{"compound": "CdZnS₂(010) surface", "space_group": "Cm", "system": "slab thickness = 9.8 Å", "method": "HISS", "computed band gap [eV]": 3.4}
{"compound": "Co₅Pd(101̄0) surface", "space_group": "P3̄m1", "system": "slab thickness = 6.6 Å", "method": "MEAM (force field)", "surface energy [J/m²]": 2.1}
{"compound": "Y₃Rh₂AgIn₃", "space_group": "P31m", "system": "neutral antisite Y on the Rh sublattice (YRh), supercell size: 27 atoms", "method": "HSE06", "density of states within about 0.4 eV of the Fermi level [states/eV per atom]": 0.482}
{"compound": "titania-II", "space_group": "Pbcn", "experiment": "TiO2 (Pbcn): band gap 3.18 eV (powder, nanostructure, valence-loss EELS and UV-VIS diffuse reflectance)", "method": "HSE12", "computed widest gap near the Fermi level [eV]": 4.680, "computed gap between filled and empty levels [eV]": 4.680}